First-principles data

PBE predicts that Co3Au3Sn2 (space group P-6m2) (+3% biaxial strain in the (0001) plane) has a magnetization M of 0.4 μB per atom.
PBEsol gives CuZr (space group Pm-3m) (+1% uniaxial strain along [110]) a density ρ of 7.651 g/cm³, a mean nearest-neighbour distance of 2.788 Å, a min. Zr–1NN distance of 2.788 Å, a longest Zr–X distance (X = first-shell neighbor) of 2.801 Å and a mean lateral strain ε_lat of -0.416 %. In the lab, unstrained CuZr (amorphous) shows a density of 7.3 g/cm³ (melt-spun metallic glass ribbon).
LDA predicts that Al2CoNi (space group No. 4) (at 3 GPa) has a mean density of states in a window of roughly ±0.2 eV centred on EF of 0.756 states/eV per atom.
LDA gives BrFe2P (space group No. 99) (spins alternating (001) planes) a magnetization M of 0.0 μB per atom.
PBEsol gives Pd5SeTl (space group No. 123) a lowest optical phonon frequency at Γ (imaginary shown as negative) of 85.42 cm^-1.
PBE gives TiC (space group P63/mmc) a mean density of states in a window of roughly ±0.2 eV centred on EF of 0.130 states/eV per atom.
PBEsol predicts that AuTi (space group No. 221) (on the lattice of TiFe) has a mean density of states in a window of roughly ±0.2 eV centred on EF of 1.260 states/eV per atom, a Fermi-surface average of vF of 4.004 10⁵ m/s, a C11 of 443.4 GPa, a C12 of 562.5 GPa, a C44 of 156.3 GPa and a maximum atom-resolved spin moment of 0.000 μ_B. In experiments on unstrained AuTi (orthorhombic Pmma), the ordered moment is 0.15 μB (for Ti, neutron diffraction).
GFN1-xTB (tight binding) gives zirconium(IV) selenide (space group No. 29) a computed minimum direct energy gap of 0.441 eV. In experiments on ZrSe2 (P-3m1), the smallest direct gap is 1.61 eV.
revPBE gives HfP2Sr (space group No. 166) (at 2 GPa) a lowest optical phonon frequency at Γ (imaginary shown as negative) of 102.4 cm^-1.
r2SCAN predicts that InGa4AlN6 (space group Cm) (remark: without LO-TO splitting) has a highest optical phonon frequency at Γ of 708 cm^-1.
SevenNet-0 (machine-learned potential) predicts that SrRu2As2 (space group I4/mmm) has an average volume per atom of 20 A^3/atom.
PBE predicts that HfMnO3 (space group No. 161) (+1.5% biaxial strain in the (0001) plane, other dimensions held) (remark: doubtful) has a hole effective mass (harmonic mean over directions) of 6.155 mₑ and a strain-induced change in total energy of 6.472 meV atom⁻¹.